[DFT-r2SCAN] Mo1 O5 W1 (I4mm): ρ_calc = 4.824 g/cm3, average nearest-neighbor distance = 1.870 Å, unit-cell parameter a = 5.236 Å, lattice parameter c = 9.034 Å, mean distance d_avg of the 5 nearest atoms from the Mo site = 1.895 Å
[DFT-PBEsol] Hf1 O8 V2 Zr1 (P422): ρ_calc = 6.770 g/cm3, average nearest-neighbor distance = 1.883 Å, unit-cell parameter a = 5.049 Å, lattice parameter c = 4.807 Å, mean distance d_avg of the 4 nearest atoms from the V site = 1.824 Å
[DFT-PBE] Ge1 Ti2 (R-3m): ρ_calc = 5.081 g/cm3, average nearest-neighbor distance = 2.526 Å, unit-cell parameter a = 3.622 Å, lattice parameter c = 14.53 Å, mean distance d_avg of the 6 nearest atoms from the Ge site = 2.526 Å
[DFT-PBE] Ge1 Pb1 (P63mc), at 4.5 gigapascals: ρ_calc = 7.752 g/cm3, average nearest-neighbor distance = 2.687 Å, minimum pair distance r_min around Pb sites = 2.687 Å
[DFT-PBEsol] Ba2TiSnO6 (Fm-3m), +1.2% biaxial strain in the (001) plane: ρ_calc = 6.622 g/cm3, average nearest-neighbor distance = 2.164 Å, min. O–1NN distance = 1.954 Å, longest O bond length in the first coordination shell = 2.100 Å, ε_zz (z normal to the (001) plane) = -0.774 %
[DFT-PBE] Ge1 Pd1 Pt3 Si3 (Pm): ρ_calc = 11.23 g/cm3, average nearest-neighbor distance = 2.455 Å, unit-cell parameter a = 5.680 Å, unit-cell edge length b = 3.639 Å, lattice parameter c = 6.069 Å, ∠(a, c) of the conventional cell = 90.17 degrees
[PBE+D3(BJ)] Se2 Ta1 Te2 W1 (P3m1): ρ_calc = 9.441 g/cm3, average nearest-neighbor distance = 2.632 Å, unit-cell parameter a = 3.457 Å, lattice parameter c = 13.22 Å, mean distance d_avg of the 6 nearest atoms from the Ta site = 2.680 Å
[DFT-r2SCAN] Cd1 Mg2 Tl1 (F-43m): ρ_calc = 6.462 g/cm3, average nearest-neighbor distance = 3.124 Å, unit-cell parameter a = 7.215 Å, mean distance d_avg of the 8 nearest atoms from the Cd site = 3.124 Å
[DFT-PBE] cubic CsHgCl3 (Pm-3m), -0.75% uniaxial strain along [110]: ρ_calc = 4.645 g/cm3, average nearest-neighbor distance = 2.916 Å, min. Hg–1NN distance = 2.695 Å, longest Hg bond length in the first coordination shell = 2.707 Å, average Poisson strain = 0.282 %
[DFT-PBE] zinc-blende aluminium phosphide, -3% isotropic strain within the (110) plane: ρ_calc = 2.402 g/cm3, average nearest-neighbor distance = 2.339 Å, min. Al–1NN distance = 2.339 Å, longest Al bond length in the first coordination shell = 2.369 Å, ε_zz (z normal to the (110) plane) = 2.073 % [measured: unstrained AlP (cubic, F-43m): density = 2.4 g/cm³ (300 K)]
[DFT-PBE] orthorhombic perovskite barium titanium oxide: ρ_calc = 5.715 g/cm3, average nearest-neighbor distance = 2.069 Å, unit-cell parameter a = 3.982 Å, unit-cell edge length b = 5.808 Å, lattice parameter c = 5.859 Å, first-shell ⟨d⟩ at the O site = 1.927 Å [measured: a = 3.981, b = 5.671, c = 5.69 Å (diffraction, on the paper's own axes); BaTiO3 (P4mm): density = 6.02 g/cm³ (300 K)]
[DFT-PBEsol] 2H-silicon carbide (P63mc), pressure 12 GPa, wurtzite (B4) input structure: ρ_calc = 3.383 g/cm3, average nearest-neighbor distance = 1.853 Å, minimum pair distance r_min around Si sites = 1.853 Å [measured: SiC (2H wurtzite, P63mc) at ambient pressure: density = 3.2 g/cm³ (single crystal, X-ray density, X-ray diffraction)]